Task: estimate the r²SCAN result for Ta8Co3Si [No. 89].
Answer: density ρ 14.71 g/cm3, average nearest-neighbor distance 2.551 Å, length of lattice vector a 6.115 Å, c-axis length 4.987 Å, mean bond length at the Si site for 10-fold coordination 2.614 Å and mean bond length at the Co site for 10-fold coordination 2.580 Å

Q: What does PBEsol give for Co4Ni3Pt3Cu2 [I4/mmm]?
A: The formation enthalpy is -0.1 eV atom⁻¹.

Q: What does HSE06 give for Ta2HfSi3C6 [No. 156]?
A: The DOS near E_F (about ±0.4 eV) is 0.254 states/eV per atom.

Q: What does SCAN give for ZrRuN [No. 129]?
A: The DOS near E_F (about ±0.2 eV) is 0.581 states/eV per atom.

Q: What does PBEsol give for TiMo3Si2C6 [No. 156] (uniaxial strain ∥ [0001]: +0.75%)?
A: The V/N is 12 A^3/atom.

Task: estimate the PET-MAD-S 1.6 (machine-learned potential) result for Ga2Al2N3As [No. 156].
Answer: V/N 13 A^3/atom

Task: estimate the HISS result for MgHgTe2 [No. 31].
Answer: computed bandgap energy 1.6 eV

Q: What does PBEsol give for AlBN2 [No. 115] (at a pressure of 7.5 GPa)?
A: The V/N is 8 A^3/atom.

Q: What does PBEsol give for Au2In3Ag [No. 115]?
A: The computed bandgap energy is 0.0 eV.

Task: estimate the PBEsol result for Ba2Mg3CdGe4 [No. 21].
Answer: compression modulus 49 GPa

Task: estimate the r²SCAN result for w-BN (+1% biaxial strain parallel to (11-20)) (remark: without LO-TO splitting).
Answer: top zone-centre optical mode 1129 cm⁻¹
As measured, unstrained BN (hexagonal, AA' stacking, P63/mmc) has a highest zone-centre phonon of 1366 cm⁻¹ (Raman spectroscopy).

Q: What does PBEsol give for CdZn5S4Se2 [No. 156]?
A: The wavenumber of the lowest-lying optical phonon at the Brillouin zone centre (negative if imaginary) is 29.08 cm⁻¹.

Task: estimate the PBEsol result for CaLuZn [No. 107].
Answer: room-temperature resistivity 47 micro-ohm cm

Q: What does mBEEF give for Sn2SiC [P3m1] (+1% uniaxial strain along [0001])?
A: The V/N is 22 A^3/atom.

Task: estimate the Stillinger-Weber (force field) result for CdHg6S7 [No. 160].
Answer: arithmetic mean of the Voigt and Reuss shear moduli 26.31 GPa, modulus of elasticity (Hill average) 69.84 GPa, elastic stiffness coefficient c11 105.8 GPa, elastic stiffness coefficient c12 49.76 GPa, elastic stiffness coefficient c13 46.56 GPa and elastic stiffness coefficient c33 109.9 GPa

Q: What does HSE12s give for GeS2 [No. 136]?
A: The computed bandgap energy is 0.2 eV.
In the lab, GeS2 (amorphous) shows an optical gap of 3.15 eV.

Task: estimate the OFR2 result for Ti2RhPtAl2 [No. 187].
Answer: DOS near E_F (about ±0.2 eV) 0.604 states/eV per atom

Task: estimate the r²SCAN result for Ti2Cr [No. 63].
Answer: wavenumber of the lowest-lying optical phonon at the Brillouin zone centre (negative if imaginary) 117.8 cm⁻¹

Q: What does PET-MAD-S 1.6 (machine-learned potential) give for LaPtSn [P-6m2]?
A: The V/N is 25 A^3/atom.
In experiments on LaPtSn (Pnma), the volume is 23.63 Å³/atom (diffraction).

Task: estimate the PET-OMat-S (machine-learned potential) result for Ag3AuS2 [No. 155].
Answer: wavenumber of the lowest-lying optical phonon at the Brillouin zone centre (negative if imaginary) 32.09 cm⁻¹

Task: estimate the r²SCAN result for zinc-blende MgSe [No. 216] (-1.2% biaxial strain parallel to (111)).
Answer: energy relative to the unstrained structure 2.321 meV per atom and mean in-plane normal stress in the tension-positive convention -1.148 GPa

Q: What does HSE06 give for LaLiO2 [No. 194]?
A: The computed lowest direct bandgap is 4.767 eV.

Q: What does r²SCAN give for BeOsSi [No. 107] (remark: without LO-TO splitting)?
A: The top zone-centre optical mode is 587 cm⁻¹.

Q: What does r²SCAN give for In3AlAsSb3 [No. 156]?
A: The wavenumber of the lowest-lying optical phonon at the Brillouin zone centre (negative if imaginary) is 30.21 cm⁻¹.

Task: estimate the PBEsol result for CuNbO3 [No. 12] (-1.5% biaxial strain parallel to (100)) (remark: doubtful).
Answer: ε_s 20

Task: estimate the PBEsol result for CsNaAsH [P3m1].
Answer: hole eff. mass (directional harmonic avg.) 1.339 m0, arithmetic mean of the Voigt and Reuss shear moduli 9.18 GPa, modulus of elasticity (Hill average) 22.88 GPa, elastic stiffness coefficient c11 35.59 GPa and elastic stiffness coefficient c12 13.43 GPa

Q: What does HSE06 give for Al4AsSb3 [P-4m2] (-2% uniaxial strain along [100])?
A: The computed bandgap energy is 1.4 eV.

Task: estimate the v2-sregTM result for TiPt2Se4Te2 [No. 164] (uniaxial strain ∥ [11-20]: +1%).
Answer: magnetic moment 0.0 μ_B/atom

Task: estimate the PBEsol result for K2NaSbO4 [No. 82].
Answer: V/N 18 A^3/atom

Q: What does PBEsol give for BaMnGa2Ge [No. 123]?
A: The DOS near E_F (about ±0.2 eV) is 0.403 states/eV per atom, the arithmetic mean of the Voigt and Reuss shear moduli is 56.15 GPa, the modulus of elasticity (Hill average) is 137.5 GPa, the elastic stiffness coefficient c11 is 207.6 GPa, the elastic stiffness coefficient c12 is 18.95 GPa and the elastic stiffness coefficient c13 is 18.01 GPa.

Q: What does rev-vdW-DF2 give for In2BP3 [I-4m2]?
A: The V/N is 21 A^3/atom.

Q: What does LDA give for Re2CoSn3 [No. 65]?
A: The DOS near E_F (about ±0.2 eV) is 0.839 states/eV per atom.